Computed values

PET-OMAD-S+D3(BJ) (machine-learned potential) predicts that ordered Ba<sub>0.5</sub>Sr<sub>0.5</sub>TiO<sub>3</sub> (I4mm, No. 107) (-1% [100] uniaxial strain) has an energy difference ΔE with respect to the unstrained lattice of 1.083 meV per atom and a uniaxial stress (tension positive) of -2.887 GPa.
DFT (r2SCAN) gives RbCoGe<sub>3</sub>O<sub>8</sub> (C2, No. 5) a largest local magnetic moment (spin contribution) of 3.000 Bohr magnetons.
r²SCAN+D3(BJ) gives demicheleite-(Br) (BiSBr) (+1.5% [010] uniaxial strain) a directional harmonic mean hole mass ⟨1/m<sub>h</sub>*⟩⁻¹ of 0.813 m_e, an energy difference ΔE with respect to the unstrained lattice of 0.963 meV per atom and a uniaxial stress (tension positive) of 0.766 GPa.
DFT (PBEsol) predicts that HfTi4N5 (R-3m) (+1% biaxial strain in the (0001) plane) has an a-axis lattice constant of 3.055 Å, a cell parameter along the c axis of 36.57 Å, a ρ<sub>calc</sub> of 7.413 g/cm^3, an average nearest-neighbor distance of 2.136 Å, a shortest center-to-vertex distance in the Ti coordination polyhedron of 2.121 Å and a maximum first-shell Ti–neighbour separation r<sub>max</sub> of 2.148 Å.
BLYP predicts that LiScF<sub>4</sub> (R-3m, No. 166) (pressure: 6 GPa) has a mean atomic volume of 10.8 A^3/atom.
MACE-MPA-0 (machine-learned potential) gives MnSbSe<sub>2</sub>I (C2/m, No. 12) (biaxially strained by +3% in the (001) plane) a mean atomic volume of 29.3 A^3/atom. In the lab, unstrained MnSbSe2I (C2/m) shows a volume of 27.15 Å³/atom (153 K, diffraction).
rev-vdW-DF2 gives PbNiCl<sub>4</sub> (C2/m, No. 12) (ε<sub>biax</sub> = -4.5% in the (100) plane, all other strains zero) an average nearest-neighbor distance of 2.466 Å, a shortest center-to-vertex distance in the Ni coordination polyhedron of 2.393 Å and a maximum first-shell Ni–neighbour separation r<sub>max</sub> of 2.401 Å.
DFT (r2SCAN) predicts that ordered Sc<sub>0.75</sub>Al<sub>0.25</sub>N (P2<sub>1</sub>/m, No. 11) (biaxially strained by -3.6% in the (001) plane) has an a-axis lattice constant of 5.207 Å, a b-axis length of 3.001 Å, a cell parameter along the c axis of 10.45 Å, a ρ<sub>calc</sub> of 4.489 g/cm^3, an average nearest-neighbor distance of 2.127 Å and a shortest center-to-vertex distance in the Al coordination polyhedron of 2.054 Å.
SevenNet-l3i5 (machine-learned potential) predicts that CsP<sub>4</sub>F<sub>13</sub> (I-4, No. 82) (remark: without LO-TO splitting) has a highest-frequency Γ mode without LO–TO splitting of 788 cm^-1.
DFT (PBEsol) predicts that fcc Co has a mean atomic volume of 10.4 A^3/atom. In the lab, it shows a volume of 11.13 Å³/atom (291 K, diffraction).
DFT (r2SCAN) gives AlYO<sub>3</sub> (P3m1, No. 156) (pressure: 4.5 GPa) an electron band mass of 0.41 m_e.
DFT (PBEsol) gives TaNbC (P3m1, No. 156) (biaxially strained by -1.5% in the (0001) plane) a density of states within about 0.2 eV of the Fermi energy of 0.289 states/eV per atom, an energy difference ΔE with respect to the unstrained lattice of 11.01 meV per atom and an average of the two in-plane principal stresses (tension taken as positive) of -8.609 GPa.
PET-OMAD-S (machine-learned potential) gives ordered Hf<sub>0.75</sub>Ti<sub>0.25</sub>N (Pm-3m, No. 221) a ΔE<sub>f</sub> of -1.93 eV/atom.
DFT (PBE) gives ordered LiGa<sub>0.5</sub>Al<sub>0.5</sub>O<sub>2</sub> (C222<sub>1</sub>, No. 20) (ε<sub>biax</sub> = +2% in the (001) plane, all other strains zero) an average nearest-neighbor distance of 1.850 Å, a shortest center-to-vertex distance in the Li coordination polyhedron of 1.986 Å and a maximum first-shell Li–neighbour separation r<sub>max</sub> of 2.107 Å.
DFT (r2SCAN) predicts that MnFeGe<sub>2</sub> (P2<sub>1</sub>, No. 4) (+1.6% [100] uniaxial strain) has a density of states within about 0.2 eV of the Fermi energy of 0.508 states/eV per atom, a spin polarization near the Fermi level of -5.76 % and a largest local magnetic moment (spin contribution) of 2.744 Bohr magnetons.
PET-OMat-S (machine-learned potential) predicts that LaAlO3 (Imma) (-2% biaxial strain in the (001) plane) has an energy difference ΔE with respect to the unstrained lattice of 11.45 meV per atom and an average of the two in-plane principal stresses (tension taken as positive) of -8.556 GPa.
DFT (PBE) gives HfC (P6<sub>3</sub>mc, No. 186) a wavenumber of the lowest-lying optical phonon at the Brillouin zone centre (negative if imaginary) of 71.33 cm^-1.
DFT (PBE) predicts that L12 Ni<sub>3</sub>Fe (Pm-3m, No. 221) has a ρ<sub>calc</sub> of 8.665 g/cm^3, an average nearest-neighbor distance of 2.505 Å, an a-axis lattice constant of 3.542 Å and a smallest separation between any nickel atom and another atom of 2.505 Å. When Ni3Fe (Pm-3m) is measured, a = 3.552 Å (ordered Cu3Au type).
PBE+D3(BJ) gives InAlNSb (Pm) (-0.8% biaxial strain in the (001) plane) a maximum first-shell N–neighbour separation r<sub>max</sub> of 1.925 Å and a strain perpendicular to the (001) plane of 2.414 %.
DFT (PBE) gives BaSrO2 (R-3m) (remark: doubtful) a directional harmonic mean hole mass ⟨1/m<sub>h</sub>*⟩⁻¹ of 1.102 m_e.
optB88-vdW predicts that SnGeSi (Cm, No. 8) (biaxially strained by +0.8% in the (100) plane) has a density of states within about 0.4 eV of the Fermi energy of 0.122 states/eV per atom, an energy difference ΔE with respect to the unstrained lattice of 1.099 meV per atom and an average of the two in-plane principal stresses (tension taken as positive) of 0.816 GPa.
vdW-DF2 predicts that CdMnTe<sub>2</sub> (Cm, No. 8) (+0.75% shear deformation between [100] and [010]) has an electron band mass of 0.13 m_e.
DFT (PBEsol) predicts that a freestanding sheet of ordered As<sub>2</sub>Se<sub>1.5</sub>S<sub>1.5</sub> (remark: doubtful) has an ionisation energy of 5.36 eV.
PET-OMat-S (machine-learned potential) gives Fe<sub>3</sub>Pd<sub>2</sub> (I4/mmm, No. 139) a mean atomic volume of 13.5 A^3/atom.